First-principles data

At the DFT (r2SCAN) level, AlMnY (#129) shows a magnetic moment of 1.01 μ_B/atom.
At the DFT-PBE level, Bi2LaFeO6 (R3) shows a magnetic moment of 0.50 μ_B/atom.
According to DFT-PBE, a Fe2MgO3(001) slab (#139) (film 19.3 angstroms in thickness) has a magnetic moment of 1.33 μ_B/atom.
In experiments on CoFe (ordered CsCl type, Pm-3m), the saturation moment per atom is 2.5 μB (298 K, atomically ordered, approximate value). According to DFT-PBE, CoFe (#166) has a magnetic moment of 2.08 μ_B/atom.
At the RPBE level, a B19 AuTi martensite(110) slab (film 4.9 angstroms in thickness) shows a magnetic moment of 0.51 μ_B/atom.
At the rev-vdW-DF2 level, CoFe2Mn (#99) shows a magnetic moment of 1.99 μ_B/atom.
At the DFT (LDA) level, a MnS2(001) slab (#205) (film 5.5 angstroms in thickness) shows a magnetic moment of 0.99 μ_B/atom.
At the hybrid DFT (HSE06) level, AlF10Fe2Ga (#12) shows a magnetic moment of 0.57 μ_B/atom.
At the DFT-PBEsol level, a (001) film of MoNi (about 11 Å thick ({001} on the underlying tetragonal axes), with W for the outermost Mo) shows a magnetic moment of 0.00 μ_B/atom.
At the DFT-PBE level, a CrO4Ta(110) slab (#109) (film 9.3 angstroms in thickness) shows a magnetic moment of 0.50 μ_B/atom.
At the DFT (r2SCAN) level, the (111) surface of Rb2OsBr6 (Fm-3m) (11.9 Å film) shows a magnetic moment of 0.22 μ_B/atom.
According to DFT-PBEsol, a hexagonal close-packed Ni(0001) slab (film 8.0 angstroms in thickness) has a magnetic moment of 0.67 μ_B/atom.
According to DFT (r2SCAN), L10 GaMn (#123) has a magnetic moment of 1.41 μ_B/atom.
At the DFT-PBE level, a NiPd(11-20) slab (#187) (film 8.1 angstroms in thickness) shows a magnetic moment of 0.58 μ_B/atom.
At the DFT-PBEsol level, a MnSiY(100) slab (#129) (film 9.7 angstroms in thickness) shows a magnetic moment of 0.64 μ_B/atom.
At the DFT (r2SCAN) level, a (100) film of AsFeNa (~8 Å thick, indexed on the ordered crystal's axes) shows a magnetic moment of 0.84 μ_B/atom.
At the DFT-PBEsol level, Al4CoCuMn2 (#47) shows a magnetic moment of 0.52 μ_B/atom.
At the DFT-PBEsol level, a B2 CoSi(110) slab (film 9.7 angstroms in thickness) shows a magnetic moment of 0.18 μ_B/atom.
At the DFT-PBE level, a Mn3Sn(0001) slab (#194) (film 8.5 angstroms in thickness) shows a magnetic moment of 1.68 μ_B/atom.
According to DFT-PBE, a L10 FeNi(101) slab (#123) (film 10.1 angstroms in thickness) has a magnetic moment of 1.67 μ_B/atom.
At the DFT-PBE level, a BCoFe(110) slab (#69) (film 5.3 angstroms in thickness) shows a magnetic moment of 1.04 μ_B/atom.
In experiments on MnSi0.5Ge0.5 (alloy, B20 cubic chiral, P213), the saturation moment per atom is 0.5 μB (high-field magnetization). According to DFT-PBE, ordered MnSi0.5Ge0.5 (#4) has a magnetic moment of 0.50 μ_B/atom.
At the DFT-PBEsol level, a L12 Fe3Ge(111) slab (film 6.2 angstroms in thickness) shows a magnetic moment of 1.66 μ_B/atom.
At the DFT (r2SCAN) level, a (10-10) film of AgTiGe (about 12 Å thick (on the ordered crystal's own axes), with Pd for the outermost Ag) shows a magnetic moment of 0.25 μ_B/atom.
According to DFT-PBEsol, a bcc Fe(110) slab (#229) (film 5.9 angstroms in thickness) has a magnetic moment of 2.50 μ_B/atom.
At the DFT-PBE level, a CoFe2Ni(110) slab (#123) (film 3.4 angstroms in thickness) shows a magnetic moment of 2.01 μ_B/atom.
According to revPBE, O6RuTiV2 (#146) has a magnetic moment of 0.40 μ_B/atom.
According to DFT-PBE, a Mn2NiZn(110) slab (#123) (film 8.2 angstroms in thickness) has a magnetic moment of 1.97 μ_B/atom.
At the optB88-vdW level, a sheet of MoPtS3Se (#6) (1L) shows a magnetic moment of 0.00 μ_B/atom.
At the DFT-PBE level, a B2CoFe(100) slab (#31) (film 9.0 angstroms in thickness) shows a magnetic moment of 0.27 μ_B/atom.
According to DFT-PBEsol, a (10-10) film of As2MnNb (approx. thickness 9 Å, Bi instead of the outermost As) has a magnetic moment of 0.88 μ_B/atom.
According to DFT (r2SCAN), CdCu2MgO4 (#6) has a magnetic moment of 0.24 μ_B/atom.